Calculated properties

| formula | space group | case | expt. | functional | remark | result |
|---|---|---|---|---|---|---|
| HfTi₄N₅ | Immm, no. 71 | uniaxial strain ∥ [010]: +1%, transverse dimensions constant | - | GFN1-xTB (tight binding) | - | energy relative to the unstrained cell 1.602 meV/atom; uniaxial stress, positive in tension 3.651 GPa |
| NbWZr₂S₈ | P3m1, no. 156 | under 1 GPa | - | HSE06+D3(BJ) | - | volume 18.9 Å³/atom |
| BaCa₂Zn₁₁ | Immm, no. 71 | - | - | HSE06 | - | volume 19.8 Å³/atom |
| Y₃NiZn₂Al₃ | P6̄2m, no. 189 | ε_[0001] = -2%, uniaxial | - | PBEsol+DMFT | - | largest lasting moment of a d shell in the paramagnet 0.034 μB; largest instantaneous moment of a d shell 0.992 μB; mass enhancement of the quasiparticles 1.018 |
| SnGe₃Te₄ | R3̄m, no. 166 | - | - | LDA | - | calculated smallest direct gap 0.213 eV |
| Ti₄CrPt₃ | P4/mmm, no. 123 | - | - | AM05 | - | calculated band gap 0.00 eV |
| Ge₅S₂SeTe₂ | C2/m, no. 12 | - | - | OFR2 | - | calculated smallest direct gap 0.242 eV |
| Sr₃Ta₂O₃S₄ | P6₃, no. 173 | - | - | LDA | - | formation energy -2.49 eV/atom |
| orthorhombic perovskite SrZrO₃ | Pnma, no. 62 | ε_biax = +3% in the (100) plane | unstrained SrZrO3 (Pnma): volume 13.79 Å³/atom (diffraction) | PET-OMat-S (machine-learned potential) | - | volume 14.7 Å³/atom |
| Nb₃Co₈Pt | P3m1, no. 156 | under 3 GPa | - | r²SCAN | - | change in volume -1.403 % |
| C₅FeO₅ | C2/c, no. 15 | - | - | rVV10 | - | mean electron effective mass 4.64 m_e |
| PtPd₃Ni₂Si₃ | Amm2, no. 38 | - | - | r²SCAN | - | lattice constant a 3.575 Å; lattice constant b 10.55 Å; lattice constant c 6.292 Å; density 10.02 g/cm³; mean distance to the nearest neighbour 2.360 Å; shortest distance from Pd to its first shell of neighbours 2.384 Å |
| Mg₃HgS₄ | P4̄3m, no. 215 | - | - | GGA-PBEsol | - | bulk modulus 58 GPa |
| PdNiCuSn | Pmmm, no. 47 | - | - | r²SCAN | - | volume 14.2 Å³/atom |
| Sc₂FeCo₃ | R3̄m, no. 166 | ε_biax = +1.6% in the (0001) plane | - | LDA | - | net magnetic moment 0.38 μB/atom |
| Ta₅Ni | C2/m, no. 12 | - | - | r²SCAN | - | volume 16.9 Å³/atom |
| zinc-blende SiGe | F4̄3m, no. 216 | - | Si0.5Ge0.5 (alloy, amorphous): optical gap 1.43 eV (film, hydrogenated a-Si,Ge:H, about 50 at.% Ge, magnetron sputtered, Tauc plot) | PBE0 | - | calculated band gap 1.76 eV |
| ScTa₃B₄ | Pmm2, no. 25 | - | - | r²SCAN | - | formation energy -0.76 eV/atom |
| W₂MoCo₃ | Pmm2, no. 25 | under 6 GPa | - | PBEsol+DMFT | - | calculated band gap 0.00 eV |
| brownmillerite Sr₂In₂O₅ | - | ε_biax = +1.6% in the (100) plane | - | GGA-PBEsol | - | mean electron effective mass 0.29 m_e |
| CaMg₂Ir | Cmcm, no. 63 | ε_biax = +0.5% in the (001) plane | - | r²SCAN | - | volume 22.2 Å³/atom |
| WPd7 | I4/mmm | at 1.5 GPa | - | r²SCAN | - | change in volume -0.705 % |
| CaCu₂Zn₃O₆ | P31m, no. 157 | - | - | GGA-PBEsol | - | transverse speed of sound in a polycrystal 2.007 km/s; elastic Debye temperature 293.8 K |
| FeNi2Ga | Fm-3m | spins up-up-down-down | - | GGA-PBEsol | doubtful: the run may have ended in a false, metastable or unconverged electronic or spin state | spin polarisation near the Fermi level -10.41 % |
| TlTaF₈ | Amm2, no. 38 | - | - | GGA-PBEsol | - | volume 13.7 Å³/atom |
| Cu₂Te | Cmcm, no. 63 | - | - | HSE06+D3(BJ) | doubtful: it relaxed to a cell whose proportions differ from the given one's by over 8% | volume 18.4 Å³/atom |
| Nb₃MoN₃ | Immm, no. 71 | - | - | SevenNet-l3i5 (machine-learned potential) | - | shear modulus (Hill average) 91.45 GPa; Young's modulus (Hill average) 248.6 GPa; Poisson's ratio (Hill average) 0.359; longitudinal speed of sound in a polycrystal 7.059 km/s; transverse speed of sound in a polycrystal 3.310 km/s; elastic Debye temperature 486.7 K |
| ScCo2TaO6 | R3 | - | - | HSE06 | doubtful: the cells may be in different spin or electronic states, so their differences needn't come from the stated change | mean electron effective mass 1.96 m_e |
| Zn₃Bi₂S₂Cl₈ | C2/m, no. 12 | - | - | r2SCAN+D3(BJ) | - | hole mass (harmonic mean over directions) 1.542 m_e |
| Y₂TaNbSn₂ | P4̄m2, no. 115 | [110], [001] shear strain component = +4.5% | - | PBEsol+DMFT | - | largest lasting moment of a d shell in the paramagnet 0.101 μB; largest instantaneous moment of a d shell 1.729 μB; mass enhancement of the quasiparticles 1.022 |
| Ru₅CuAl₆ | Cmmm, no. 65 | - | - | GGA-PBEsol | - | volume 13.1 Å³/atom |
| TaNb₂Mo₈ | C2/m, no. 12 | - | - | HISS+SOC | - | density of states within about 0.4 eV of the Fermi level 0.376 states/eV per atom |